Simulation summary

DFT-HSE06 run on CdP4 (P21/c), (010) surface, 10.2 Å film (remark: doubtful: the cells may differ in a second way, such as a distortion that only some of them made, so their differences needn't come from the stated change) finished: theoretical band gap Eg = 1.06 eV [measured: bulk CdP4 (monoclinic, P21/c): band gap 1.0 eV]
DFT (LDA) run on rhombohedral GeSe, atomically thin sheet, 2 ML finished: theoretical direct gap Eg,dir = 1.277 eV [measured: GeSe (Pnma): smallest direct gap 1.52 eV (nanostructure, 4 layers, diffuse reflectance)]